{"compound": "Pt2SrYZn", "space_group": "F222, no. 22", "method": "AM05", "density of states within about 0.4 eV of the Fermi energy [states/eV per atom]": 0.492}
{"compound": "Ta2Mn2Ir3Rh", "space_group": "Fmmm", "method": "DFT-PBEsol", "density of states within about 0.4 eV of the Fermi energy [states/eV per atom]": 0.764, "spin polarisation in the vicinity of the Fermi level [%]": -27.92, "G_H [GPa]": 149.6, "E_VRH [GPa]": 380.8, "frequency of the highest optical mode at Γ in the computed cell [cm^-1]": 243.1, "max. atomic spin moment m_s [μB]": 2.140}
{"compound": "AlCo2NiPtSi", "space_group": "I212121, no. 24", "system": "-1% biaxial strain in the (100) plane", "method": "optB88-vdW", "density of states within about 0.4 eV of the Fermi energy [states/eV per atom]": 0.910}
{"compound": "TiPtNiZn", "space_group": "F222", "method": "optPBE-vdW", "remark": "doubtful: the average over energy may be far from the value at the Fermi level itself, and can even change the other way", "density of states within about 0.4 eV of the Fermi energy [states/eV per atom]": 0.717}
{"compound": "AgAuHf8Rh2", "space_group": "I4/mmm, no. 139", "method": "r²SCAN-L", "density of states within about 0.4 eV of the Fermi energy [states/eV per atom]": 0.609}
{"compound": "HfMoS8Sn2", "space_group": "C2/m, no. 12", "system": "+1.5% biaxial strain in the (010) plane", "method": "r²SCAN+SOC", "density of states within about 0.4 eV of the Fermi energy [states/eV per atom]": 0.433, "strain energy [meV atom⁻¹]": 2.957, "mean biaxial stress (tension positive) [GPa]": 1.370}
{"compound": "Bi2In6SbSeTe2", "space_group": "Cm, no. 8", "method": "DFT-PBEsol", "density of states within about 0.4 eV of the Fermi energy [states/eV per atom]": 0.395, "frequency of the highest optical mode at Γ in the computed cell [cm^-1]": 139.9}
{"compound": "Ag3Sn", "space_group": "Pm-3m, no. 221", "method": "DFT-PBEsol", "density of states within about 0.4 eV of the Fermi energy [states/eV per atom]": 0.325, "frequency of the highest optical mode at Γ in the computed cell [cm^-1]": 158.4}
{"compound": "Nb3S8Sn", "space_group": "P-3m1, no. 164", "method": "HSE06+D3(BJ)", "density of states within about 0.4 eV of the Fermi energy [states/eV per atom]": 0.385, "G_H [GPa]": 35.99, "E_VRH [GPa]": 84.00, "elastic tensor component C11 [GPa]": 130.8, "elastic tensor component C12 [GPa]": 1.71, "elastic tensor component C13 [GPa]": 17.27}
{"compound": "K2TiH5", "space_group": "P4/mmm", "system": "on the lattice of K2CrH5", "method": "DFT-PBEsol", "density of states within about 0.4 eV of the Fermi energy [states/eV per atom]": 0.473, "frequency of the highest optical mode at Γ in the computed cell [cm^-1]": 2214}
{"compound": "ordered LaAl0.5Ga0.5", "space_group": "C2, no. 5", "method": "DFT-PBEsol", "density of states within about 0.4 eV of the Fermi energy [states/eV per atom]": 1.140}
{"compound": "TaWNb2S8", "space_group": "P3m1", "method": "vdW-DF-cx", "density of states within about 0.4 eV of the Fermi energy [states/eV per atom]": 0.530}
{"compound": "GeLa4Ru4Si3", "space_group": "I4mm, no. 107", "method": "HISS", "density of states within about 0.4 eV of the Fermi energy [states/eV per atom]": 0.540, "alloy formation enthalpy from the P4/nmm parent compounds LaRuGe and LaRuSi [meV atom⁻¹]": 0.394}
{"compound": "Cu6In2Rh3Sn", "space_group": "C2/m, no. 12", "method": "DFT-PBEsol", "density of states within about 0.4 eV of the Fermi energy [states/eV per atom]": 0.304, "G_H [GPa]": 69.90, "E_VRH [GPa]": 184.1, "frequency of the highest optical mode at Γ in the computed cell [cm^-1]": 240.6, "alloy formation enthalpy from the P4/mmm parent compounds RhCu2In and RhCu2Sn [meV atom⁻¹]": -8.819, "polycrystalline Poisson's ratio ν (Hill average)": 0.317}
{"compound": "WRu3Ga2", "space_group": "P4/mmm", "method": "DFT-r2SCAN", "density of states within about 0.4 eV of the Fermi energy [states/eV per atom]": 0.528, "frequency of the highest optical mode at Γ in the computed cell [cm^-1]": 254.5}
{"compound": "S2Se6Te2Ti5", "space_group": "P3m1, no. 156", "system": "-1% biaxial strain in the (0001) plane", "method": "DFT (LDA)", "density of states within about 0.4 eV of the Fermi energy [states/eV per atom]": 0.458}
{"compound": "ordered Ba2Sb0.75As0.25", "space_group": "Amm2, no. 38", "method": "DFT-PBEsol", "density of states within about 0.4 eV of the Fermi energy [states/eV per atom]": 0.723, "frequency of the highest optical mode at Γ in the computed cell [cm^-1]": 116.3, "alloy formation enthalpy from the I4/mmm parent compounds Ba2As and Ba2Sb [meV atom⁻¹]": 7.139}
{"compound": "BNi2Rh3Ti3", "space_group": "P-62m, no. 189", "method": "vdW-DF2", "density of states within about 0.4 eV of the Fermi energy [states/eV per atom]": 0.641}
{"compound": "NiSiZr", "space_group": "Pnma, no. 62", "method": "DFT-PBEsol", "density of states within about 0.4 eV of the Fermi energy [states/eV per atom]": 0.484, "G_H [GPa]": 106.1, "E_VRH [GPa]": 265.1, "polycrystalline Poisson's ratio ν (Hill average)": 0.249, "speed of sound (longitudinal, polycrystalline) [km/s]": 6.858, "S-wave velocity of the polycrystalline material [km/s]": 3.967}
{"compound": "white tin (Sn)", "method": "LDA (VWN)", "density of states within about 0.4 eV of the Fermi energy [states/eV per atom]": 0.500}
{"compound": "ClOV", "space_group": "Pmmn, no. 59", "method": "rev-vdW-DF2", "density of states within about 0.4 eV of the Fermi energy [states/eV per atom]": 0.772, "spin polarisation in the vicinity of the Fermi level [%]": 99.95, "max. atomic spin moment m_s [μB]": 1.874, "experiment": "ordered moment 1.3 μB (for V, roughly, at 2 K, by neutron diffraction, on a powder)"}
{"compound": "As2BiSc6Se3", "space_group": "C2/m, no. 12", "method": "DFT-HSE06", "density of states within about 0.4 eV of the Fermi energy [states/eV per atom]": 0.357, "G_H [GPa]": 54.18, "E_VRH [GPa]": 134.3, "polycrystalline Poisson's ratio ν (Hill average)": 0.240, "speed of sound (longitudinal, polycrystalline) [km/s]": 5.308, "S-wave velocity of the polycrystalline material [km/s]": 3.106}
{"compound": "Co4RuWSi4", "space_group": "Cmmm", "method": "r²SCAN+rVV10", "density of states within about 0.4 eV of the Fermi energy [states/eV per atom]": 0.798}
{"compound": "La4O3Se", "space_group": "Pm-3m, no. 221", "method": "DFT-HSE06", "density of states within about 0.4 eV of the Fermi energy [states/eV per atom]": 0.395}